Crystal, Space group, Theory, Remark, Result, experiment
BaTa2As2, I4/mmm, r2SCAN, -, plasma frequency ω_p 3.71 eV; √⟨v_F²⟩ 5.39 ×10⁵ m/s; resistivity–mean free path product (ρλ) 20.7 ×10⁻¹⁶ Ω m²; minimum unscreened plasma frequency 2.35 eV; largest principal value of ω_p 4.23 eV; resistivity scaling figure of merit ρλ for the best axis 17.0 ×10⁻¹⁶ Ω m², -
Ta₅Ru₆Zn, "Cmmm, #65", r2SCAN, -, density of states at the Fermi level 0.83 per eV per atom, -
YBi₂IrO₈, "Cmmm, #65", r2SCAN, -, maximum integrated spin magnetization within an atomic sphere 0.74 μ_B, -
K₃GaF₆, "R3̄, #148", r2SCAN, -, volume per atom 16 Å³/atom, K3GaF6 (Fm-3m): volume = 16.26 Å³/atom (diffraction)
Hf₂Ti₃Zn₃, "Pmmm, #47", r2SCAN, -, average Bader charge of Hf 0.64 e; average Bader charge of Ti 0.67 e; average Bader charge of Zn -1.10 e, -
SrCaMgAsP, "Cmc2₁, #36", r²SCAN+rVV10, -, stiffness coefficient c11 116 GPa; stiffness coefficient c12 37.2 GPa; stiffness coefficient c13 25.7 GPa; stiffness coefficient c22 94.3 GPa; stiffness coefficient c23 29.4 GPa; stiffness coefficient c33 62.8 GPa, -
PrSmO₂Cl₂, "P4mm, #99", r²SCAN shifted to the HSE06 gap, 4f levels left out, photon energy at which the direct absorption coefficient reaches 1 μm⁻¹ 6.69 eV; calculated excess of the optical onset over the energy gap 0.62 eV; photon energy at which the direct absorption coefficient reaches 10 μm⁻¹ 6.91 eV; direct contribution to the absorption coefficient at 589 nm 0.00 per μm; photovoltaic efficiency limit of a 0.5 μm film from direct optical transitions 0.0 %, -
Zr₆P₅, "C2/m, #12", r2SCAN, -, width of the hyperbolic region 0.00 eV; interband ε_2 averaged over 800–2500 nm 40, -
Zr₆AgIn, "Pm3̄, #200", r2SCAN, -, indium 5p occupation number per atom 2.5; In 5p-band center vs. E_F (occupied states) -2.20 eV, -
Ir₂Pt, "P3̄m1, #164", r2SCAN, -, real relative permittivity (n² − k²) at 633 nm -27; ε_2 at 633 nm 28, -
NaTl2Rh3F12, R-3m, r²SCAN shifted to the HSE06 gap, -, long-wavelength index of refraction 1.79; electronic dielectric constant 3.20; refractive index at a wavelength of 589 nm 1.84; static electronic birefringence 0.035; birefringence Δn at 589 nm 0.060; V-number 19, -
Na₃LaNd₂Se₆, "C2/m, #12", r²SCAN+rVV10, -, splitting of the top two valence bands 0.00 eV, -
Cs₂S, "P6₃/mmc, #194", r²SCAN+rVV10, -, bulk modulus B_0 21 GPa, Cs2S (Pnma): bulk modulus = 6.7 GPa
C₁₃H₂₂N₂O₂, "P1̄, #2", r²SCAN+rVV10, -, conduction-band effective mass 3.50 m_e, -
Ni₁₂ZnGa₃, "P4/mmm, #123", r2SCAN, -, enthalpy of formation -0.2 eV/atom, -
BiNiSbO₆, "P4₂nm, #102", r²SCAN+U, -, antimony 5s occupation number per atom 0.7; VBM-referenced center of mass of the occupied Sb 5s partial DOS -8.14 eV; antimony 5p occupation number per atom 1.0; VBM-referenced center of mass of the occupied Sb 5p partial DOS -4.72 eV; oxygen 2p occupation number per atom 5.0; VBM-referenced center of mass of the occupied O 2p partial DOS -2.60 eV, -
Bi10Te3, R-3m, r²SCAN+rVV10, -, resistivity–mean free path product along the worst axis 446 ×10⁻¹⁶ Ω m², -
ZrTaAg, "P4/nmm, #129", r2SCAN, -, DOS at E_F with SOC 0.88 per eV per atom, -
Tl₄ZnCl₆, "Cc, #9", r²SCAN+rVV10, -, thallium 6s occupation number per atom 1.9; VBM-referenced center of mass of the occupied Tl 6s partial DOS -3.13 eV; thallium 6p occupation number per atom 0.8; zinc 3d occupation number per atom 10; VBM-referenced center of mass of the occupied Zn 3d partial DOS -5.69 eV; chlorine 3p occupation number per atom 5.5, -
C26H20Mn2N4O12P2, P-1, r²SCAN+rVV10, -, mean combined spin moment of each Mn atom and the polarization it induces 5 μ_B, -
Rb2NaBiCl6, P21/c, r²SCAN+rVV10, -, effective mass of holes along c* 4.2 m_e; hole effective mass along the b axis 7.4 m_e; effective hole mass parallel to a 11 m_e, -
Y3Mg3PtAu2, P-62m, r2SCAN, -, density of states at the Fermi level 0.84 per eV per atom, -
Zr₂RhAl₃, "P6₃/mmc, #194", r2SCAN, -, enthalpy of formation -0.8 eV/atom, -
CsAu₂F₇, "C2/c, #15", r2SCAN, -, enthalpy of formation -1.6 eV/atom, -